ordered Sc₀.₅Ga₀.₅N (P4/mmm), on the lattice of ScInN2
functional: DFT (LDA)
Voigt–Reuss–Hill shear modulus: 90.16 GPa
VRH-averaged elastic modulus E: 215.2 GPa
C11: 293.9 GPa
C12: -21.48 GPa
C13: 87.23 GPa
C33: 160.9 GPa

ordered Sn₀.₅Si₁.₅GeC (Pm)
functional: SevenNet-l3i5 (machine-learned potential)
remark: doubtful: it relaxed to a cell whose proportions differ from the given one's by over 8%
enthalpy of formation: 0.2 eV per atom

Zr₃S₅Se (P3m1)
functional: PET-OMAD-S+D3(BJ) (machine-learned potential)
V/N: 21 Å3/atom

ScMnCo (Imma)
functional: DFT (PBEsol)
remark: not the ground state
density of states within about 0.2 eV of the Fermi energy: 0.934 states/eV per atom
spin polarisation near the Fermi level: 7.22 %
Voigt–Reuss–Hill shear modulus: 68.01 GPa
VRH-averaged elastic modulus E: 179.8 GPa
maximum atom-resolved spin moment: 0.868 μB

double perovskite Ba₂YNbO₆
functional: DFT (PBE)
V/N: 15 Å3/atom
measured: volume = 14.99 Å³/atom (diffraction)

ordered K₀.₅Rb₀.₅H (P4/mmm)
functional: DFT (PBE)
remark: without LO-TO splitting
top zone-centre optical mode: 749 cm-1

La₂YScO₆ (Amm2), at 10 GPa
functional: DFT (r2SCAN)
remark: doubtful
mh* (harmonic average over directions): 1.196 m_e

C15 Laves phase BaPd2 (Fd-3m)
functional: DFT (PBEsol)
incompressibility: 90 GPa